DFT results

- perovskite O3SnSr (Pnma): r²SCAN energy of formation -2.48 eV per atom
- BaAlSi (P4/nmm): PBE energy of formation -0.33 eV per atom
- BaCa4Sb3 (P-31m): PBE energy of formation -1.00 eV per atom
- tetragonal AgHg2Zr (P4/mmm): PBE energy of formation -0.03 eV per atom
- trigonal BaNa8O5 (P-3m1): r²SCAN energy of formation -1.55 eV per atom
- tetragonal CaCu2Si2 (I4/mmm): r²SCAN energy of formation -0.43 eV per atom
- LaCoO3 (C2/c): r2SCAN+U energy of formation -2.54 eV per atom [measured: LaCoO3 (R-3c): formation enthalpy = -1232 kJ/mol, or -2.554 eV/atom (powder, 298.15 K, acid solution calorimetry)]
- cubic BaPtRaTe (F-43m): r²SCAN energy of formation -1.22 eV per atom
- rhombohedral LaNaSe2 (R-3m): r2SCAN+rVV10 energy of formation -2.01 eV per atom
- Ca2LaVO6 (Cmc21): r²SCAN energy of formation -3.28 eV per atom
- tetragonal Ir2KP2 (I4/mmm): r²SCAN energy of formation -0.74 eV per atom
- orthorhombic LuPd2Zr (Pmmn): r²SCAN energy of formation -0.80 eV per atom
- Cu2HfI6 (C2): r2SCAN+rVV10 energy of formation -0.62 eV per atom
- perovskite NdO3Rh: r²SCAN energy of formation -2.35 eV per atom
- monazite O4PPr: r²SCAN energy of formation -3.25 eV per atom [measured: formation enthalpy = -1983 kJ/mol (powder, 298 K, oxide melt solution calorimetry)]
- monoclinic Na2O2Sn (C2/m): vdW-DF-cx energy of formation -1.45 eV per atom
- tetragonal CaCl7Cs3Sn (I4mm): r2SCAN+rVV10 energy of formation -2.21 eV per atom
- cubic Laves phase Au2Na: r²SCAN energy of formation -0.39 eV per atom
- rhombohedral F6NaTa (R-3): r2SCAN+rVV10 energy of formation -3.48 eV per atom
- Na4Th3Te8 (R-3m): r2SCAN+rVV10 energy of formation -1.30 eV per atom
- triclinic Cs3GdO3 (P-1): r²SCAN energy of formation -2.06 eV per atom
- Sc2Hf (C2/m): r²SCAN energy of formation 0.02 eV per atom
- hexagonal KPZn (P6_3/mmc): r2SCAN+rVV10 energy of formation -0.58 eV per atom
- TlSn2O2Br (Cmcm): HSE06+D3 energy of formation -1.06 eV per atom